Computed values

Formula & Symmetry & Case & Method & Remark & Highest-frequency Γ mode without LO–TO splitting [cm^-1] & lab value \\
\hline
4H-Cu & P63/mmc & - & PBEsol & without LO-TO splitting & 261 & - \\
α′-Ga$_2$S$_3$ & Cc, #9 & +1.2% biaxial strain in the (001) plane & PBEsol & without LO-TO splitting & 391 & unstrained Ga2S3 (Cc): highest zone-centre phonon 407 cm⁻¹ (powder, Raman scattering) \\
ordered In$_{0.2}$Al$_{0.8}$P & I-4, #82 & - & PBEsol & without LO-TO splitting & 435 & - \\
Bi2 Cd1 Si1 & I-42d, #122 & -1% uniaxial strain along [100] & LDA & without LO-TO splitting & 306 & - \\
As6 B2 Ga1 In3 & P3m1, #156 & - & MACE-MPA-0 (machine-learned potential) & without LO-TO splitting & 493 & - \\
Mg6 Nb1 Pb3 Zr2 & C2/m, #12 & - & MACE-MPA-0 (machine-learned potential) & without LO-TO splitting & 255 & - \\
Au2SnCuIn2 & P-4m2 & - & PBEsol & without LO-TO splitting & 162 & - \\
O1 Pt1 Sc3 & Pm-3m, #221 & - & MACE-MPA-0 (machine-learned potential) & without LO-TO splitting & 390 & - \\